{"formula": "tetragonal Mn1 Ru1 Sc1 Si2", "sg": "I4̄m2", "case": "(100)-oriented surface, thickness t = 7.7 Å", "xc": "HSE06", "magnetic moment per atom [μB/atom]": 0.7}
{"formula": "TiNiSi-type MnNiGe", "case": "(010)-oriented surface, thickness t = 3.6 Å", "xc": "r2SCAN", "magnetic moment per atom [μB/atom]": 1.3}
{"formula": "monoclinic Gd2 O1 S2", "sg": "P2₁/c", "xc": "PBEsol", "magnetic moment per atom [μB/atom]": 2.8}
{"formula": "tetragonal Ge2 La1 Mn1 Nb1", "sg": "I4̄m2", "case": "(100)-oriented surface, thickness t = 8.1 Å", "xc": "rev-vdW-DF2", "magnetic moment per atom [μB/atom]": 0.4}
{"formula": "rhombohedral Cr1 Si1 Te3", "sg": "R3̄", "experiment": "saturation moment per atom = 0.6 μB (layered van der Waals honeycomb, single crystal, 2 K, isothermal magnetization)", "xc": "LDA", "magnetic moment per atom [μB/atom]": 0.6}
{"formula": "PdV2Te6", "sg": "C2/m", "case": "sheet, 1 layer", "xc": "HSE06+D3(BJ)", "magnetic moment per atom [μB/atom]": 0.4}
{"formula": "tetragonal Co2 Ga3 Mn1", "sg": "P4/mmm", "case": "(110)-oriented surface, thickness t = 5.9 Å", "xc": "PBEsol", "magnetic moment per atom [μB/atom]": 0.6}
{"formula": "tetragonal Fe1 K2 O4 Tl1", "sg": "I4̄", "xc": "PBEsol+SOC", "remark": "not the ground state", "magnetic moment per atom [μB/atom]": 0.6}
{"formula": "orthorhombic Co4 Ni1 Pd1", "sg": "Amm2", "xc": "r2SCAN", "magnetic moment per atom [μB/atom]": 1.4}
{"formula": "Mn3N2", "sg": "R-3c", "case": "(0001) surface, 6.8 Å film", "xc": "LDA", "magnetic moment per atom [μB/atom]": 0.9}
{"formula": "tetragonal Mn1 Sb2 Sr1", "sg": "P4/nmm", "case": "(100)-oriented surface, thickness t = 4.4 Å", "xc": "HSE06", "remark": "not the ground state", "magnetic moment per atom [μB/atom]": 1.2}
{"formula": "rock-salt PuBi", "case": "(110)-oriented surface, thickness t = 6.7 Å", "xc": "PBEsol+SOC", "remark": "not the ground state", "magnetic moment per atom [μB/atom]": 2.5}
{"formula": "tetragonal Co2 Mg1 Zr3", "sg": "P4/mmm", "case": "(110)-oriented surface, thickness t = 4.3 Å", "xc": "HSE06", "magnetic moment per atom [μB/atom]": 0.0}
{"formula": "orthorhombic Ca3 Cr1 N3", "sg": "Cmcm", "case": "(001)-oriented surface, thickness t = 10.0 Å", "xc": "LDA", "magnetic moment per atom [μB/atom]": 0.1}
{"formula": "orthorhombic Ag2 F8 Ga1 Ni1", "sg": "Cmmm", "case": "(010)-oriented surface, thickness t = 3.7 Å", "xc": "r2SCAN+rVV10", "remark": "doubtful: the smearing may have much effect on the result", "magnetic moment per atom [μB/atom]": 0.1}
{"formula": "monoclinic Fe1 N6 Ti5", "sg": "C2/m", "xc": "r2SCAN", "remark": "not the ground state", "magnetic moment per atom [μB/atom]": 0.3}
{"formula": "tetragonal Au4 Mn3", "sg": "I4/mmm", "case": "(110)-oriented surface, thickness t = 7.0 Å", "xc": "r2SCAN", "remark": "not the ground state", "magnetic moment per atom [μB/atom]": 1.9}
{"formula": "monoclinic Cu1 Ni1 O2", "sg": "C2/m", "case": "(100)-oriented surface, thickness t = 12.1 Å", "xc": "r2SCAN+SOC", "remark": "doubtful", "magnetic moment per atom [μB/atom]": 0.6}
{"formula": "NiSeO3", "sg": "Pnma", "xc": "HISS", "remark": "not the ground state", "magnetic moment per atom [μB/atom]": 0.4}
{"formula": "tetragonal Br4 F2 Rb2 V1", "sg": "I4/mmm", "xc": "LDA+U", "magnetic moment per atom [μB/atom]": 0.1}
{"formula": "tetragonal Dy1 Ge2 Mn2", "sg": "I4/mmm", "case": "(100)-oriented surface, thickness t = 3.9 Å", "xc": "PBEsol+SOC", "magnetic moment per atom [μB/atom]": 2.1}
{"formula": "tetragonal Al2 Mn2 Ni1 Ti2 V1", "sg": "P4̄m2", "xc": "r2SCAN", "magnetic moment per atom [μB/atom]": 0.9}
{"formula": "rhombohedral Co1 Cu2 Ni1", "sg": "R3m", "case": "(112̄0)-oriented surface, thickness t = 7.4 Å", "xc": "SOGGA", "magnetic moment per atom [μB/atom]": 0.6}
{"formula": "rhombohedral Cr1 Cs1 Te2", "sg": "R3̄m", "case": "(112̄0)-oriented surface, thickness t = 4.1 Å", "xc": "HSEsol", "magnetic moment per atom [μB/atom]": 0.8}